Calculated properties

Calculations on monoclinic Ga<sub>3</sub>AlN<sub>3</sub>As (Cm, #8) with RPA@r2SCAN yield a ΔH<sub>f</sub> of -0.52 eV/atom. With DFT-HSE06, we obtain for monoclinic CsNaCdO<sub>2</sub> (C2/m, #12) a ΔH<sub>f</sub> of -1.11 eV/atom. With PET-OMAD-S+D3(BJ) (machine-learned potential), we obtain for rhombohedral B<sub>4</sub>PAsSb<sub>2</sub> (R3m, #160) (uniaxial [11-20] strain of -0.5%) a wavenumber of the lowest-lying optical phonon at the Brillouin zone centre (negative if imaginary) of 74.38 1/cm. Calculations on tetragonal PdCuSn<sub>4</sub> (P4/mmm, #123) with DFT-r2SCAN yield a density of states within about 0.4 eV of the Fermi energy of 0.379 states/eV per atom and a highest Γ-point phonon frequency of the simulation cell of 159.7 1/cm. With PET-OMat-S (machine-learned potential), we obtain for orthorhombic GaAl<sub>2</sub>Bi<sub>3</sub> (Imm2, #44) a shear modulus (VRH average) of 20.89 GPa, an aggregate Young's modulus Y (VRH) of 52.50 GPa, a ν<sub>VRH</sub> of 0.256, a polycrystalline P-wave velocity of 3.217 km s⁻¹, a shear sound speed (polycrystalline) of 1.841 km s⁻¹ and a Debye temperature from elastic constants of 188.6 K. With DFT-PBEsol, we obtain for rutile GeO<sub>2</sub> (P4<sub>2</sub>/mnm, #136) ((110) in-plane biaxial strain of -1.5%) a volume per atom of 9.2 Å3/atom. When unstrained GeO2 (P42/mnm) is measured, the volume is 9.26 Å³/atom (diffraction). Calculations on MgCdO2 (I-42d) with LAK yield a volume per atom of 14.2 Å3/atom. Calculations on orthorhombic Mn<sub>2</sub>FeRu (Pmm2, #25) (under an applied pressure of 4 GPa) with OFR2 yield a density of states within about 0.2 eV of the Fermi energy of 1.118 states/eV per atom and a ⟨v<sub>F</sub>⟩ of 3.288 10⁵ m/s. Calculations on tetragonal CaLaS<sub>2</sub> (P4/mmm, #123) with PET-MAD-S 1.6 (machine-learned potential) yield a wavenumber of the lowest-lying optical phonon at the Brillouin zone centre (negative if imaginary) of 108.7 1/cm. With BEEF-vdW, we obtain for rhombohedral MgBiO<sub>3</sub> (R-3, #148) ((10-10) in-plane biaxial strain of +2%) a volume per atom of 14.5 Å3/atom. With DFT-HSE06, we obtain for ZrTaZn (Imma) (on the lattice of ZrTaAl) a theoretical bandgap of 0.00 eV. With DFT-r2SCAN, we obtain for orthorhombic LaMn<sub>2</sub>Ge<sub>2</sub>N (Cmmm, #65) ((001) in-plane biaxial strain of +1%) a density of states within about 0.4 eV of the Fermi energy of 0.497 states/eV per atom, a highest Γ-point phonon frequency of the simulation cell of 391.1 1/cm, a maximum site-projected spin moment of 3.179 Bohr magnetons, a strain energy E<sub>s</sub> of 2.083 meV per atom and a half-trace of the in-plane stress tensor (compression negative) of 1.944 GPa.